First-principles data

| Compound | Symmetry | System | Theory | Remark | Result | experiment |
|---|---|---|---|---|---|---|
| CoPtNi2N | P4/mmm | - | MS0 | not the ground state | electronic DOS in a window of about ±0.4 eV centered on the Fermi energy 0.622 states/eV per atom; spin polarization near the Fermi level -19.52 %; largest atomic spin magnetic moment 1.919 Bohr magnetons | - |
| MgGa2GeN4 | I-42m | -1.5% uniaxial strain along [001], other dimensions held | PBEsol | - | min. optical phonon freq. at Γ (imag. as negative) 204.0 cm-1 | - |
| AlInAsBi | Pmm2 | - | PBEsol | - | bulk modulus K 49 GPa | - |
| CsCuC2 | P4/mmm | - | PBEsol | - | cell volume per atom 27.5 Å³/atom | - |
| Cu2InGaO4 | P2/m | - | r²SCAN | - | ΔE_f -1.41 eV atom⁻¹ | - |
| Zr3Ti6CN2 | C2/m | (001) plane strained biaxially by +1.6% | TM | - | electronic DOS in a window of about ±0.4 eV centered on the Fermi energy 0.720 states/eV per atom; E(ε) − E(0) 6.470 meV per atom; ⟨σ_∥⟩ (tension positive) 4.400 GPa | - |
| NbRh2Pt | P4/mmm | - | TM | - | electronic DOS in a window of about ±0.2 eV centered on the Fermi energy 0.665 states/eV per atom; average band velocity magnitude at E_F 3.708 10⁵ m/s | - |
| LaAgMgIn4 | P4/mmm | - | PBEsol | - | min. optical phonon freq. at Γ (imag. as negative) 58.02 cm-1 | - |
| In3GaTeSe2S | Cm | - | HSE06+D3(BJ) | - | bulk modulus K 31 GPa | - |
| Cu2HgSiSe4 | I-42m | - | PBEsol | - | cell volume per atom 22.0 Å³/atom | - |
| Ca2VI6 | P-31m | - | r2SCAN+D3(BJ)-ATM | - | ΔE_f -1.75 eV atom⁻¹ | - |
| CsScO2 | P4/nmm | same cell size and shape as RbScO2 | B1WC | - | theoretical energy band gap 4.77 eV | - |
| tungstia | P-421m | (001) plane strained biaxially by -1.5% | r²SCAN | - | min. optical phonon freq. at Γ (imag. as negative) -103.4 cm-1 | - |
| SrTiNiAs2 | I-4m2 | - | optB86b-vdW | - | electronic DOS in a window of about ±0.2 eV centered on the Fermi energy 0.241 states/eV per atom | - |
| Ag3BiSe4 | P-43m | - | LDA | - | cell volume per atom 27.2 Å³/atom | - |
| Ca2ThS4 | Cmmm | - | r2SCAN+D3(BJ)-ATM | - | largest normal-mode wavenumber at the simulation cell's Brillouin-zone center 288.5 cm-1 | - |
| SrZrSO6 | P312 | - | PBEsol | - | cell volume per atom 13.0 Å³/atom | - |
| ZnCdGa4O8 | C2/m | - | PBEsol | without LO-TO splitting | highest-frequency Γ mode without LO–TO splitting 676 cm-1 | - |
| Ga3AlPAs3 | R3m | ε_biax = +2.4% in the (11-20) plane, all other strains zero | r2SCAN+rVV10 | - | theoretical energy band gap 1.05 eV | - |
| LaYAuGe | Amm2 | same cell size and shape as LaYRhGe | PBEsol | - | electron-phonon coupling constant λ 0.651; electronic MFP λ_e (T = 300 K) 2.612 nm | - |
| tetragonal hafnium(IV) oxide | - | - | r²SCAN | doubtful | cell volume per atom 11.1 Å³/atom | HfO2 (P21/c): volume = 11.53 Å³/atom (diffraction) |
| NbRu5Si4 | P4/mmm | - | HSE06 | doubtful | electronic DOS in a window of about ±0.2 eV centered on the Fermi energy 0.288 states/eV per atom | - |
| CaMgPd2O6 | Amm2 | - | r²SCAN | - | cell volume per atom 10.6 Å³/atom | - |
| SrAlPd2Ga | I-4m2 | - | HSE06 | - | cell volume per atom 20.4 Å³/atom | - |
| HfWTi2C4 | R3m | - | PET-OMAD-S (machine-learned potential) | - | bulk modulus K 264 GPa | - |
| SrAgCuGe2 | I-4m2 | - | PBEsol | without LO-TO splitting | highest-frequency Γ mode without LO–TO splitting 214 cm-1 | - |
| LaZrCo2Si2 | P-3m1 | -3% biaxial strain in the (0001) plane, other dimensions held | r²SCAN | - | ⟨d_NN⟩ 2.515 Å; longest Zr bond length in the first coordination shell 2.764 Å | - |
| NaAg2BiBr3Cl3 | P1 | - | rVV10 | doubtful: it includes the strain energy of another functional's geometry | energy of mixing ΔE_mix (reference states: NaAg2BiBr6 and NaAg2BiCl6, both in space group R3) 3.037 meV per atom | - |
| K2Na2Mg3ZnP4 | Fmm2 | - | PET-MAD-S 1.6 (machine-learned potential) | - | Hill shear modulus 19.08 GPa; Young's modulus E in the Hill approximation 47.82 GPa; largest normal-mode wavenumber at the simulation cell's Brillouin-zone center 358.5 cm-1; energy of mixing ΔE_mix (reference states: KNaMg2P2 and KNaZn2P2, both in space group P4mm) -0.168 meV per atom; Poisson's ratio from the Hill-averaged bulk and shear moduli 0.253; longitudinal wave velocity of the polycrystalline aggregate 4.945 km/s | - |
| tetragonal Mn3Ga | - | uniaxial [001] strain of -1% | PBEsol | without LO-TO splitting | highest-frequency Γ mode without LO–TO splitting 279 cm-1 | - |
| rock-salt titanium(IV) carbide | Fm-3m | +1.5% axial strain along [110] at fixed cross-section | MEAM (force field) | without LO-TO splitting | highest-frequency Γ mode without LO–TO splitting 708 cm-1 | - |
| In2Bi2Se5 | P-3m1 | - | HSE06+D3(BJ) | - | cell volume per atom 25.7 Å³/atom | - |